First-principles data

- KLaCr2O6 (P4/mmm, #123), under 2 GPa pressure: r2SCAN meta-GGA density of states within about 0.2 eV of the Fermi level 0.358 states/eV per atom, spin polarisation near the Fermi level 100 %, largest spin moment on one atom 1.642 μB
- MoP (P63/mmc, #194): DFT (PBEsol) volume 14.2 Å³/atom [expt.: MoP (P-6m2): volume 14.35 Å³/atom (diffraction)]
- HfVO4 (I-4m2, #119), collinear AFM, moments changing sign from one (001) plane to the next: DFT (PBEsol) density 6.648 g/cm³, mean distance to the nearest neighbour 1.947 Å
- HfWO5 (Pmn21, #31), ε = -1.5% along [001], all other strain components zero: PET-OMAD-S (machine-learned potential) energy relative to the unstrained cell 2.853 meV/atom, uniaxial stress, positive in tension -4.333 GPa
- Gd2Cr3Co14 (R-3m, #166): PBE+U largest spin moment on one atom 6.990 μB
- YSc6InN8 (Pmm2, #25), biaxial ε∥ = +0.75%, (001) plane: MACE-MPA-0 (machine-learned potential) volume 12.2 Å³/atom
- HfTaMoSi6 (P2): MACE-MPA-0 (machine-learned potential) volume 14.7 Å³/atom
- HfZrO4 (Cmmm, #65), biaxial ε∥ = -1%, (001) plane: DFT (PBEsol) lattice constant a 6.759 Å, lattice constant b 6.773 Å, lattice constant c 3.242 Å, density 7.467 g/cm³, mean distance to the nearest neighbour 2.069 Å, shortest distance from O to its first shell of neighbours 2.057 Å
- HgZn7SeTe7 (Pm, #6), ε = +2% along [001], all other strain components zero: rSCAN calculated smallest direct gap 0.872 eV
- LaLuO3 (P3m1, #156): MACE-MPA-0 (machine-learned potential) elastic constant C11 169.3 GPa, elastic constant C12 150.2 GPa, elastic constant C13 74.78 GPa, elastic constant C33 147.1 GPa, elastic constant C44 49.54 GPa
- ZrTiGe2Si2 (F222, #22): DFT (PBE) density of states within about 0.2 eV of the Fermi level 0.361 states/eV per atom
- CaBi2SnO6 (R-3, #148): DFT (PBE) elastic constant C33 125.9 GPa, elastic constant C44 39.68 GPa, Poisson's ratio (Hill average) 0.243, longitudinal speed of sound in a polycrystal 4.242 km/s, transverse speed of sound in a polycrystal 2.472 km/s, elastic Debye temperature 326.6 K
- NiAs-type NiBi (P63/mmc), +2% uniaxial strain along [0001]: DFT (PBEsol) (remark: without LO-TO splitting) highest zone-center phonon 205 cm-1
- BaCd2Sb2 (P-3m1), on the lattice of BaCd2As2: DFT (PBE) shear modulus (Hill average) 13.36 GPa, Young's modulus (Hill average) 37.76 GPa, elastic constant C11 111.2 GPa, elastic constant C12 61.99 GPa, elastic constant C13 53.15 GPa
- TaMoS2Se2 (P3m1, #156): r2SCAN meta-GGA density of states within about 0.2 eV of the Fermi level 0.411 states/eV per atom
- zinc-blende CdSe (F-43m): DFT (PBEsol) shear modulus (Hill average) 15.35 GPa, Young's modulus (Hill average) 41.94 GPa, elastic constant C11 63.84 GPa, elastic constant C12 46.40 GPa, elastic constant C44 22.41 GPa [expt.: CdSe (F-43m): Young's modulus 53 GPa (film, on GaSb (211)B substrate, nanoindentation); CdSe (P63mc): shear modulus 15 GPa (polycrystal, 298 K)]
- InNaO (P4/mmm): MACE-MPA-0 (machine-learned potential) bulk modulus 61 GPa
- cubic CdS (F-43m, #216), biaxial ε∥ = +3%, (111) plane: DFT (PBE) (remark: doubtful) static dielectric constant 11.3 [expt.: unstrained CdS (wurtzite, P63mc): static permittivity 9.12 (one of two values listed)]
- SnSi5C6 (P3m1, #156), biaxial ε∥ = -3%, (0001) plane: GFN1-xTB (tight binding) calculated band gap 1.77 eV
- Li2H6SeSO10 (P1, #1), biaxial ε∥ = -0.8%, (010) plane: r2SCAN+D3(BJ)-ATM (remark: doubtful: this method may have relaxed the cell to another structure than the given one) calculated smallest direct gap 4.841 eV
- BaSrRu2O6 (Pmma, #51), Pmma site ordering, fraction of unlike pairs = 33%: DFT (PBEsol) magnetic moment 0.32 μB/atom
- Sc4InGaN6 (C2/m, #12), biaxial ε∥ = -4.5%, (001) plane: r2SCAN meta-GGA calculated band gap 1.33 eV
- La4Zr3O12 (R-3, #148), +4.5% shear, axes [11-20] and [0001]: MACE-MPA-0 (machine-learned potential) energy relative to the unstrained cell 6.298 meV/atom, shear stress 3.160 GPa
- GeBiSbS4 (R3m, #160): r2SCAN meta-GGA (remark: doubtful: it includes the strain energy of another functional's geometry) formation energy -0.23 eV/atom
- Pb2ZrTiO6 (P4/mmm): DFT (PBEsol) calculated band gap 2.19 eV
- LiTaF3 (R-3, #148): DFT (PBEsol) (remark: doubtful) hole mass (harmonic mean over directions) 0.224 m_e
- PbSnS2 (R3m): optB86b-vdW+U calculated band gap 0.75 eV [expt.: PbSnS2 (Pnma): optical gap 1.05 eV]
- SnBi (I-4m2): DFT (PBEsol) (remark: doubtful: it includes the strain energy of another functional's geometry) energy relative to the Cmce structure 12.98 meV/atom
- Sc3AlGe (Pm-3m, #221): r2SCAN meta-GGA longitudinal speed of sound in a polycrystal 6.277 km/s, transverse speed of sound in a polycrystal 3.746 km/s, elastic Debye temperature 421.5 K
- CuCrO2 (C2/m), +0.8% uniaxial strain along [001]: r2SCAN meta-GGA hole mass (harmonic mean over directions) 1.540 m_e, largest spin moment on one atom 2.805 μB [expt.: CuCrO2 (R-3m): ordered moment 2.8 μB (for Cr, give or take 0.2, the largest moment of an elliptical helix, at 5 K, by neutron diffraction, on a single crystal)]
- NbV3Ni2B (Fd-3m, #227): DFT (PBE) largest spin moment on one atom 0.430 μB
- ice VIII (H2O) (I41/amd), +1% biaxial strain in the (001) plane: GW (G0W0 from PBE) calculated band gap 8.56 eV [expt.: unstrained H2O (ice, P63/mmc): optical gap 7.4 eV (ultraviolet absorption edge)]